DFT results

orthorhombic CrMn3Ni2 (space group Amm2), at 4 GPa by MEAM (force field) → volume 11.6 Å³/atom
rhombohedral In3Te4 (space group R-3m), -1.6% uniaxial strain along [1-100] by r²SCAN+D3(BJ) → volume 30.8 Å³/atom
trigonal Mg6Rh2Pt (space group P-3m1) by SOGGA11 → volume 17.6 Å³/atom
tetragonal Ti3Pd5 (space group P4/mmm), -2.4% uniaxial strain along [100] by HSE03 → volume 15.3 Å³/atom
rhombohedral Hf2Pb2C (space group R-3m) by rMS-RPBEl → volume 21.1 Å³/atom
monoclinic C3HClTe3 (space group P2_1/c) by r²SCAN+D3(BJ) → volume 23.0 Å³/atom
fcc argon (space group Fm-3m) by vdW-DF-cx → volume 42.8 Å³/atom
Pt2CuAl4 (space group C2/m) by HSE06 → volume 14.5 Å³/atom
rhombohedral AgIn2Cl7 (space group R-3m) by SevenNet-0 (machine-learned potential) → volume 25.2 Å³/atom
CuNiO2 (space group Pmmm) by r2SCAN → volume 10.2 Å³/atom
tetragonal CdGa2GeAs4 (space group I-42m) by PET-OMat-S+D3(BJ) (machine-learned potential) → volume 24.1 Å³/atom
CrTi2MoN4 (space group R3m) by PBEsol → volume 9.2 Å³/atom
L12 FePt3 by PBEsol (remark: not the ground state) → volume 14.3 Å³/atom; vs experimental value: volume 14.42 Å³/atom (diffraction)
rhombohedral CuNbO3 (space group R-3) by PBEsol → volume 11.1 Å³/atom; vs experimental value: CuNbO3 (C2/m): volume 13.54 Å³/atom (diffraction)
orthorhombic ordered Cd0.5Zn0.5Se (space group Pna2_1) by Stillinger-Weber (force field) → volume 25.1 Å³/atom
tetragonal CrFe2Ni9 (space group P4/mmm) by MACE-MPA-0 (machine-learned potential) → volume 11.2 Å³/atom
CrPd2 (space group Fmmm) by SevenNet-0 (machine-learned potential) → volume 14.1 Å³/atom
trigonal PbMn2F6 (space group P-31m), spins ferromagnetic by PBEsol → volume 15.3 Å³/atom
tetragonal zirconium silicon sulfide (space group P4/nmm) by PET-OMat-S+D3(BJ) (machine-learned potential) → volume 16.5 Å³/atom; vs experimental value: volume 16.86 Å³/atom (diffraction)
orthorhombic ordered Mg0.25Cd0.75O (space group Cmmm), P2/m order by r2SCAN → volume 12.2 Å³/atom
monoclinic Mg4In2AsPN8 (space group Pm) by r2SCAN → volume 12.3 Å³/atom
trigonal NbV3Se6Te2 (space group P3m1) by r²SCAN+D3(BJ) → volume 22.2 Å³/atom
triclinic SnTeS4 (space group P-1), +0.5% biaxial strain in the (100) plane by SevenNet-l3i5+D3(BJ) (machine-learned potential) → volume 23.7 Å³/atom
TiNi5Cu10 (space group Cmmm) by EAM (force field) → volume 11.8 Å³/atom